Calculated properties

compound & space group & theory & remark & result & experiment \\
\hline
NaLuTe2 & R-3m & HSE06+BSE & doubtful & binding energy E_b of the lowest-energy direct exciton 0.390 eV; lowest bright exciton energy 2.741 eV; real part of the complex refractive index at 589 nm with excitonic effects 3.287 & - \\
CaMg3C8 & #71 & AM05 & doubtful: it includes the strain energy of another functional's geometry & formation energy 0.45 eV/atom & - \\
Cd6S5Se & #156 & Stillinger-Weber (force field) & - & frequency of the lowest Γ-point optical mode (negative values denote imaginary frequencies) 42.46 1/cm & - \\
MgBeSn2P2As2 & #1 & SevenNet-0 (machine-learned potential) & - & average volume per atom 24.1 Å³/atom & - \\
SiSeS & #4 & r2SCAN+D3(BJ) & - & average volume per atom 24.8 Å³/atom & - \\
CuGa3P2Te2 & #115 & PET-OMat-S+D3(BJ) (machine-learned potential) & - & formation energy -0.27 eV/atom & - \\
Hf2ZrAl3 & Cmmm & DFT (r2SCAN) & - & average volume per atom 18.8 Å³/atom & - \\
Pt3Zn & Cmmm & DFT (PBEsol) & - & average volume per atom 14.6 Å³/atom & Pt3Zn (Pm-3m): volume = 14.75 Å³/atom (diffraction) \\
Sr3Ga2S6 & #139 & hybrid DFT (HSE06) & - & calculated bandgap energy 0.00 eV & - \\
InGaAsSb & I212121 & PET-OMAD-S (machine-learned potential) & - & formation energy -0.15 eV/atom & - \\
AuInSn & F-43m & DFT (r2SCAN) & - & EPC constant λ 0.468; electron mean free path λ (300 K) 11.14 nm & - \\
ordered Au4Sn0.5Si0.5 & #111 & vdW-DF3-opt1 & - & DOS within ~0.4 eV of E_F 0.202 states/eV per atom & - \\